| Crystal | Symmetry | Method | Formation energy from the elements [eV atom⁻¹] | lab value |
|---|---|---|---|---|
| alpha-NaVO₃ | C2/c | r²SCAN+rVV10 | -2.52 | formation enthalpy -1148 kJ/mol (298 K, Barin's thermochemical tables) |
| HfTa₄Re₅ | P4/mmm | DFT-r2SCAN | -0.49 | - |
| Ta₂Pd₃Se₈ | Pbam | DFT-r2SCAN | -0.71 | - |
| CuGaO₃ | C2/m | r²SCAN+U | -1.18 | - |
| SiSeS | Ima2 | r²SCAN+rVV10 | -0.61 | - |
| SrLaBi | I4/mmm | DFT-r2SCAN | -0.94 | - |
| Sr₃Sc₄O₉ | R3 | r²SCAN+rVV10 | -3.58 | - |
| ThCd₃ | P6₃/mmc | DFT-r2SCAN | -0.19 | - |
| Na₂ZnSiO₄ | Pc | r²SCANh | -2.37 | - |
| natroxalate (Na₂C₂O₄) | - | r²SCAN+rVV10 | -1.69 | formation enthalpy -1323 kJ/mol (powder, 298.15 K, solution calorimetry) |
| HoPtSn | P-62m | DFT-r2SCAN | -1.20 | - |
| Fe₄Zn | Fmmm | DFT-r2SCAN | 0.00 | - |